1. tetragonal As4 Si1 Sn1 Zn2 (space group I-42m), pressurized to 0.5 GPa: MACE-MPA-0 (machine-learned potential) (remark: without LO-TO splitting) highest optical phonon frequency at Γ 371 1/cm
2. orthorhombic Al2 Co2 Ge1 Si1 (space group Imma): GGA-PBEsol (remark: without LO-TO splitting) highest optical phonon frequency at Γ 413 1/cm
3. tetragonal La1 Lu1 O8 V2 (space group I-4m2), in the LuInV₂O₈ lattice: r²SCAN (remark: without LO-TO splitting) highest optical phonon frequency at Γ 1010 1/cm
4. orthorhombic Bi1 Li2 Rb4 Sb1 (space group Amm2), -3% [001] uniaxial strain: GGA-PBEsol (remark: without LO-TO splitting) highest optical phonon frequency at Γ 435 1/cm
5. Na2MgHfTe4 (space group P2/m): PET-OMAD-S (machine-learned potential) (remark: without LO-TO splitting) highest optical phonon frequency at Γ 220 1/cm
6. trigonal Ge1 Si1 Sn1 (space group P3m1), (0001) plane strained biaxially by -1%: SevenNet-l3i5 (machine-learned potential) (remark: without LO-TO splitting) highest optical phonon frequency at Γ 401 1/cm
7. rhombohedral ordered MgS₀.₅Te₀.₅ (space group R3m), under +1.5% shear between [1-100] and [0001]: GGA-PBEsol (remark: without LO-TO splitting) highest optical phonon frequency at Γ 367 1/cm
8. Ta2GeSi3 (space group P4mm): HSE (remark: without LO-TO splitting) highest optical phonon frequency at Γ 353 1/cm
9. orthorhombic Ag2 Cl3 Rb1 (space group Immm): r²SCAN (remark: without LO-TO splitting) highest optical phonon frequency at Γ 221 1/cm
10. orthorhombic Ba1 Mg1 S2 (space group Cmcm): GGA-PBEsol (remark: without LO-TO splitting) highest optical phonon frequency at Γ 407 1/cm
11. 1T-VS₂ (space group P-3m1), -1.2% [11-20] uniaxial strain: r2SCAN+D3(BJ) (remark: without LO-TO splitting) highest optical phonon frequency at Γ 404 1/cm; vs experiment: unstrained VS2 (P-3m1): highest zone-centre phonon 390 cm⁻¹ (powder, 5 K, far-infrared absorption in a CsI pellet)
12. monoclinic Cu2 S3 Te1 V1 (space group Cm), (001) plane strained biaxially by +1.5%: r2SCAN+D3(BJ) (remark: without LO-TO splitting) highest optical phonon frequency at Γ 470 1/cm
13. tetragonal Ga1 Hf1 Mn1 (space group I4mm): PET-OMat-S (machine-learned potential) (remark: without LO-TO splitting) highest optical phonon frequency at Γ 239 1/cm
14. monoclinic C4 Nb1 Ta1 Ti2 (space group P2/m): GGA-PBEsol (remark: without LO-TO splitting) highest optical phonon frequency at Γ 725 1/cm
15. monoclinic Al1 B1 N2 (space group Cm): r2SCAN+rVV10 (remark: without LO-TO splitting) highest optical phonon frequency at Γ 1136 1/cm
16. rhombohedral Bi1 I6 In1 Rb2 (space group R-3), (11-20) in-plane biaxial strain of -3.6%, no out-of-plane cell relaxation: r²SCAN (remark: without LO-TO splitting) highest optical phonon frequency at Γ 117 1/cm
17. monoclinic Ga2 In2 S1 Se3 (space group Pm): r2SCAN+D3(BJ) (remark: without LO-TO splitting) highest optical phonon frequency at Γ 303 1/cm
18. tetragonal ordered In₀.₆Al₀.₄P (space group I-4m2), (001) in-plane biaxial strain of +2%, no out-of-plane cell relaxation: GGA-PBEsol (remark: without LO-TO splitting) highest optical phonon frequency at Γ 402 1/cm
19. MgTi2Zr (space group P4mm): GGA-PBEsol (remark: without LO-TO splitting) highest optical phonon frequency at Γ 270 1/cm
20. hexagonal Mo2 Ni1 Rh3 (space group P-6m2): r²SCAN (remark: doubtful; without LO-TO splitting) highest optical phonon frequency at Γ 258 1/cm
21. trigonal Bi2 Co1 O6 (space group P-31m), +2.4% [0001] uniaxial strain: SevenNet-l3i5 (machine-learned potential) (remark: without LO-TO splitting) highest optical phonon frequency at Γ 499 1/cm
22. L12 CrPd₃, under +6.75% shear between [110] and [001]: HSE (remark: not the ground state; without LO-TO splitting) highest optical phonon frequency at Γ 237 1/cm
23. hexagonal Se2 Te4 W3 (space group P-6m2), -2.4% strain along the [0001] axis, no transverse cell relaxation: r2SCAN+rVV10 (remark: without LO-TO splitting) highest optical phonon frequency at Γ 293 1/cm
24. rhombohedral Cu1 O1 Sc2 (space group R3m): GGA-PBEsol (remark: without LO-TO splitting) highest optical phonon frequency at Γ 379 1/cm